First-principles data

Task: estimate the Boltzmann equation in r2SCAN+rVV10 result for Cs3RbPb2Ge2 (I-42d).
Answer: ratio of coherence conductivity κ_c to total lattice thermal conductivity κ_L at room temperature (BTE with the r2SCAN functional) 47.72 %, ratio of maximum to minimum directional lattice thermal conductivity at room temperature from the Boltzmann transport equation with the r2SCAN functional 1.05, κ_lat along the lowest-conductivity axis (T = 300 K, BTE, r²SCAN) 0.22 W m⁻¹ K⁻¹, r2SCAN Boltzmann-equation mean phonon linewidth relative to frequency at room temperature 6.25 % and r²SCAN+rVV10 κ_l,avg at room temperature 0.22 W m⁻¹ K⁻¹

Q: What does r2SCAN+U give for K₃VO₃ (#12)?
A: The modulus of elasticity in shear is 20 GPa and the tensile modulus is 51 GPa.

Task: estimate the Boltzmann equation in r2SCAN result for hafnon (hafnium silicate) (temperature: 300).
Answer: lattice thermal conductivity (κ_xx + κ_yy + κ_zz)/3 at room temperature in r2SCAN 20.3 W m⁻¹ K⁻¹, κ_lat along the lowest-conductivity axis (T = 300 K, BTE, r²SCAN) 19.35 W m⁻¹ K⁻¹, ratio of maximum to minimum directional lattice thermal conductivity at room temperature from the Boltzmann transport equation with the r2SCAN functional 1.15, r2SCAN Boltzmann-equation mean phonon linewidth relative to frequency at room temperature 1.00 % and ratio of coherence conductivity κ_c to total lattice thermal conductivity κ_L at room temperature (BTE with the r2SCAN functional) 1.59 %
Measurements on it find a thermal conductivity of 11 W/(m K) (polycrystal, 295 K).

Task: estimate the HSE06 result for Si₂O₃Br₂ (#5).
Answer: calculated bandgap energy 5.9 eV

Q: What does Boltzmann equation in the hybrid HSE06 give for 3R-cuprous ferrite (temperature: 300) (remark: without scattering by spins)?
A: The average κ_L at room temperature (HSE06, BTE) is 23.92 W m⁻¹ K⁻¹, the min. principal κ_L (300 K, BTE, HSE06) is 17.89 W m⁻¹ K⁻¹ and the ratio of maximum to minimum directional lattice thermal conductivity at room temperature from the Boltzmann transport equation with HSE06 is 2.01.
In experiments on it, the thermal conductivity is 8.6 W/(m K) (301 K).

Q: What does r2SCAN give for CdHfF₆ (#225)?
A: The magnetization M is 0.0 μB/atom.

Task: estimate the r2SCAN result for a (103)-oriented Sr₂CaGa₈ surface (#71).
Answer: surface energy per unit area 0.8 J/m2

Task: estimate the HSE06 result for BaY₄Ge₃Si₂O₁₇ (#11).
Answer: calculated bandgap energy 6.0 eV

Q: What does r2SCAN, from the optical spectrum give for Th₆AsS₄ (#12)?
A: The plasma frequency of the conduction electrons is 2.77 eV.

Q: What does r2SCAN give for Sr₂RhCd (#11)?
A: The median-to-maximum ratio of the plasma frequencies along the three principal axes is 0.91, the solar absorptance α_s (flat surface) is 45 %, the T_vis (daylight, 10 nm thick film) is 32 %, the plasmonic FOM (−Re ε/Im ε) at 633 nm is 0.11, the optical reflectivity at a wavelength of 633 nm is 52 % and the absolute reflectance anisotropy between polarizations at 633 nm is 13 points.

Q: What does HSE06 give for CdInAlTe₄ (#82)?
A: The calculated minimum direct energy gap is 2.14 eV and the calculated band gap with SOC is 1.84 eV.

Q: What does r2SCAN give for a (0001)-oriented Li₂Mg₃SnB₄ surface (#164)?
A: The surface energy per unit area is 0.7 J/m2.

Q: What does r2SCAN give for a (010)-oriented bismuth orthoborate surface (#9)?
A: The surface energy per unit area is 0.7 J/m2.

Q: What does r2SCAN give for a (061)-oriented scandium digermanide surface (#63)?
A: The surface energy per unit area is 1.0 J/m2.

Task: estimate the Boltzmann equation in PET-MAD, on a structure that the potential relaxed and DFT didn't result for CaPtSn2O6 (Cmmm) (temperature: 300) (remark: without scattering by electrons).
Answer: lattice thermal conductivity κ_b at room temperature from BTE calculations with an ML potential 15.00 W m⁻¹ K⁻¹ and lattice thermal conductivity along the c axis at room temperature (BTE, MLIP) 20.80 W m⁻¹ K⁻¹

Task: estimate the r2SCAN result for PaFeC2 (P4/nmm).
Answer: V/N 12 Å3/atom

Q: What does r2SCAN give for ordered AuIn₀.₅Ga₀.₅Te₂ (#82)?
A: The modulus of elasticity in shear is 8 GPa and the tensile modulus is 22 GPa.

Q: What does r2SCAN+rVV10 give for TlSbTe2 (R-3m)?
A: The density is 7.22 g/cc, the formation energy with respect to competing phases is -27 meV/atom and the cohesive energy E_c is 2.76 eV atom⁻¹.
Experiment gives it a density of 7.34 g/cm³ (X-ray density).

Q: What does strained cells' levels (r2SCAN, without spin-orbit coupling) give for Mg3Bi2 (I-42d) (temperature: 900, bands: hse06, carriers: holes, doping: 19)?
A: The hole deformation potential Ξ_h is 1.6 eV.

Q: What does r2SCAN give for In₂SnSe₄ (#164)?
A: The bulk modulus is 24 GPa.

Task: estimate the HSE06 result for AlGeO₃ (#162) (temperature: 300).
Answer: phonon thermal conductivity in the direction of highest conductivity at room temperature from HSE06 Boltzmann transport calculations 50.28 W m⁻¹ K⁻¹, average isotopically pure lattice thermal conductivity at room temperature (BTE, HSE06) 46.23 W m⁻¹ K⁻¹, 4ph share of the total scattering rate of heat-carrying phonons at room temperature (HSE06 phonon BTE) 1.8 %, HSE06 BTE mean free path Λ_50 at 50% thermal conductivity accumulation at room temperature 218.6 nm, phonon thermal conductivity along a at room temperature from the BTE with HSE06 force constants 50.28 W m⁻¹ K⁻¹ and b-axis lattice thermal conductivity at room temperature (HSE06, phonon BTE) 50.28 W m⁻¹ K⁻¹

Q: What does r2SCAN+rVV10 give for ordered Ir₂Te₀.₅Se₂.₅ (#18)?
A: The V/N is 19 Å3/atom.

Q: What does derived from AMSET without the carriers' screening of phonons (r2SCAN's bands fitted to HSE06's, with spin-orbit coupling), and from the phonons' Boltzmann equation (r2SCAN) give for AgCu₂TaSe₄ (#111) (temperature: 300)?
A: The peak p-type ZT at 600 K with the lattice thermal conductivity scaled from 300 K is 0.59.

Task: estimate the HSE06 result for ScCrS3 (P6322).
Answer: V/N 19 Å3/atom